First-principles data

Al3P2As [P3m1, no. 156]; PBE+D3; computed VBM–CBM gap: 1.40 eV
TaW2Mo3N6 [P3m1], +1.5% biaxial strain in the (11-20) plane, other dimensions held; GGA-PBEsol; computed VBM–CBM gap: 0.00 eV
ScBN2 [P3m1, no. 156]; rev-vdW-DF2; computed VBM–CBM gap: 2.24 eV
sodium lanthanum titanate (NaLaTi2O6) [Pmm2, no. 25]; DFT-LDA; computed VBM–CBM gap: 1.93 eV
lanthanum lutetium oxide (LaLuO3) [P3m1, no. 156], uniaxial strain ε = +1.6% along [0001]; HSE06@PBE; computed VBM–CBM gap: 5.98 eV; vs experiment: unstrained LaLuO3 (perovskite, Pnma): optical gap = 5.6 eV
HfTi2O6 [C222]; PBEsol0; computed VBM–CBM gap: 6.05 eV
SnAuCdLi [F-43m, no. 216]; GGA-PBEsol; computed VBM–CBM gap: 0.00 eV
Zr3HfS8 [Pmm2, no. 25]; GGA-PBEsol; computed VBM–CBM gap: 0.80 eV
strontium hexaboride (SrB6) [Pm-3m, no. 221], uniaxial strain ε = -0.8% along [110]; vdW-DF-C09; computed VBM–CBM gap: 0.00 eV; vs experiment: unstrained SrB6 (cubic hexaboride (CaB6 type), Pm-3m): band gap = 1.0 eV (20 K, ARPES)
TiSiCSn [Pmm2, no. 25]; GGA-PBEsol; computed VBM–CBM gap: 0.00 eV
Pb3HfZr2O9 [P4/mmm]; HSE06@PBE; computed VBM–CBM gap: 3.41 eV
TiHfS4 [P2/m, no. 10]; HSE; computed VBM–CBM gap: 0.79 eV
CuCsO [Cmcm, no. 63]; PBE0; computed VBM–CBM gap: 3.02 eV
Al4MoTi [P2/c, no. 13]; GGA-PBE; computed VBM–CBM gap: 0.00 eV
AlGaBN3 [P3m1, no. 156]; GW (G0W0@PBE); computed VBM–CBM gap: 4.01 eV
InGa2N3 [Cm], -1% biaxial strain in the (100) plane; GGA-PBE; computed VBM–CBM gap: 0.68 eV
AlInPAs [R3m, no. 160]; HSE06@PBE; computed VBM–CBM gap: 1.97 eV
SiC [P3m1], +3% biaxial strain in the (10-10) plane; GFN1-xTB (tight binding); computed VBM–CBM gap: 2.00 eV; vs experiment: unstrained SiC (2H, P63mc): band gap = 3.3 eV
Zn8S7Te [P3m1, no. 156]; HSE06@PBE; computed VBM–CBM gap: 0.99 eV
WSSe [P-6m2, no. 187]; HSE06@PBE; computed VBM–CBM gap: 1.30 eV; vs experiment: WSSe (P3m1): optical gap = 1.84 eV (film, 1 layer, photoluminescence band centre)
scandium tantalate (ScTaO4) [Cmmm, no. 65], -3.6% biaxial strain parallel to (001), zero out-of-plane strain; PBE0; computed VBM–CBM gap: 4.97 eV
ScInN2 [Cm, no. 8], using the InGaN2 cell parameters; r2SCAN0; computed VBM–CBM gap: 3.95 eV
Zr3HfBa4O12 [Im-3m, no. 229]; DFT-LDA; computed VBM–CBM gap: 3.19 eV
zinc-blende aluminum nitride; HSE06@PBE; computed VBM–CBM gap: 4.59 eV; vs experiment: band gap = 5.4 eV (zincblende, indirect)